Computed values

HSE06@PBE gives a 2D sheet of Hf2 Pt1 S5 Se1 (uniaxial strain ε_yy = +1%, y in-plane and ⊥ shortest lattice vector) (remark: doubtful) an electron affinity (EA) of 4.63 eV.

PET-OMAD-S+D3(BJ) (machine-learned potential) predicts that Al4P3As (Pm) (-0.75% biaxial strain in the (100) plane) has a mean atomic volume of 20.3 Å³ per atom.

GW (G0W0@PBE) predicts that As2 Ga3 P1 (Imm2) has a computed energy gap of 1.39 eV.

WC predicts that C2 K2 Pd1 (P-3m1) (biaxial ε_∥ = -2.25%, (10-10) plane) has a computed direct band gap of 1.228 eV. In experiments on unstrained C2 K2 Pd1 (P-3m1), the smallest direct gap is 2.55 eV (powder, diffuse reflectance).

PBE gives Al1 Cu2 Ga1 O4 (P-3m1) a wavenumber of the lowest-lying optical phonon at the Brillouin zone centre (negative if imaginary) of 61.74 cm^-1, a relative permittivity ε_r (electronic contribution, averaged over directions) of 5.643 and a n_avg (long-wavelength limit, mean over directions) of 2.375.

PBE predicts that Ga1 O7 Sc1 Si2 (C2) has a heat of formation of -2.73 eV atom⁻¹.

PBE gives Sn2Cd2Se3Te (Pmmm) a mean atomic volume of 26.9 Å³ per atom.

HSE06@PBE gives MgCdSSe (P3m1) (-1.6% biaxial strain in the (10-10) plane) a computed direct band gap of 2.213 eV.

Stillinger-Weber (force field) predicts that Cd4 S1 Se1 Te2 (Pm) (biaxial ε_∥ = -1.2%, (001) plane) has a mean atomic volume of 29.5 Å³ per atom.

PET-OMat-S (machine-learned potential) gives Cd1 Cu2 O4 Sn1 (P-3m1) (biaxial ε_∥ = +3.6%, (0001) plane) a strain energy per atom of 14.09 meV per atom and an average in-plane stress (σ_xx + σ_yy)/2 (tensile > 0) of 3.985 GPa.

r²SCAN gives Cu1 Mn1 O2 (P-1) a mean atomic volume of 11.5 Å³ per atom. As measured, Cu1 Mn1 O2 (C2/m) has a volume of 11.38 Å³/atom (diffraction).

rev-vdW-DF2 gives a 2D sheet of S1 Se1 Sn4 Te2 a computed direct band gap of 0.769 eV.

r²SCAN predicts that L10 iron palladium (under 2.5 GPa) has a density of states N(E) averaged over approximately E_F ± 0.2 eV of 0.603 states/eV per atom, a mean magnitude of the group velocity on the Fermi surface of 5.111 10⁵ m/s, a degree of spin polarisation around E_F of -58.72 % and a largest local magnetic moment (spin contribution) of 3.211 μB. In the lab, FePd (P4/mmm) at ambient pressure shows an ordered moment of 3.01 μB (for Fe, extrapolated from room temperature to 0 K, by neutron diffraction).

PBEsol predicts that Ba1 O6 Pb1 Ti2 (Amm2) (biaxial ε_∥ = +0.75%, (001) plane) (remark: doubtful) has a m_h* (harmonic average over directions) of 1.394 m_0.

PBEsol gives Al1 In2 O6 Sc1 (R3) a wavenumber of the lowest-lying optical phonon at the Brillouin zone centre (negative if imaginary) of 140.4 cm^-1.

rigid-ion Morse (force field) gives Ba2SrTi3O9 (Cmmm) (+2% biaxial strain in the (001) plane) a strain energy per atom of 6.516 meV per atom and an average in-plane stress (σ_xx + σ_yy)/2 (tensile > 0) of 4.049 GPa.

GW (G0W0@PBE) predicts that hafnium orthosilicate (HfSiO4) (Cmmm) has a computed direct band gap of 3.741 eV.

r²SCAN predicts that magnesium metatitanate (MgTiO3) (Pm-3m) has a mean atomic volume of 11.1 Å³ per atom. Measurements on MgTiO3 (R-3) find a volume of 10.25 Å³/atom (diffraction).

MACE-MPA-0 (machine-learned potential) gives Ga1 In1 O6 Sc2 (R3) (R3 ordered phase, 12% dissimilar pairs) a mean atomic volume of 11.8 Å³ per atom.

SevenNet-0 (machine-learned potential) predicts that Ta2NbC3 (Amm2) has a mean atomic volume of 11.7 Å³ per atom.

MACE-MPA-0 (machine-learned potential) gives Ag1 Au1 Pd2 Sn2 (P3m1) a wavenumber of the lowest-lying optical phonon at the Brillouin zone centre (negative if imaginary) of 49.75 cm^-1.

rVV10 predicts that Hf1 Pd1 S4 (P2/m) has a unit-cell parameter a of 5.665 Å, a unit cell dimension b of 3.647 Å, a lattice constant c of 6.064 Å, a ρ_calc of 5.477 g/cm3, a ⟨d_NN⟩ of 2.485 Å and a conventional unit-cell parameter β of 91.33 degrees.

LDA predicts that hexagonal diamond elemental silicon (+4.5% equibiaxial strain in (0001), other strain components zero) has a wavenumber of the lowest-lying optical phonon at the Brillouin zone centre (negative if imaginary) of 99.29 cm^-1.

vdW-DF predicts that Ca1 O6 Ru2 Sr1 (I-42m) (under 12 GPa) has a computed energy gap of 0.00 eV.